Computed values

r²SCAN run on LaLuScCu₃ (I4/mmm) finished: volume = 20 Å³/atom
r2SCAN+rVV10 run on stannite Cu2ZnGeSe4 (I-42m) finished: volume = 21 Å³/atom [measured: volume 21.73 Å³/atom (diffraction)]
PET-MAD-S 1.6 (machine-learned potential) run on Zr3Ti6CN2 (C2/m), +2.4% biaxial strain in the (001) plane finished: volume = 16 Å³/atom
PBEsol run on Ruddlesden-Popper barium orthostannate finished: volume = 16 Å³/atom [measured: volume 16.17 Å³/atom (diffraction)]
vdW-DF-C09 run on SiSn (Pmma), +3.6% (001) biaxial strain finished: volume = 28 Å³/atom
PET-OMAD-S (machine-learned potential) run on NaMgTeI (P3m1) finished: volume = 33 Å³/atom
HSE06 run on SnPbGe₃Si₃ (Pm) finished: volume = 25 Å³/atom
HISS run on BaAuIn₃ (I4mm) finished: volume = 28 Å³/atom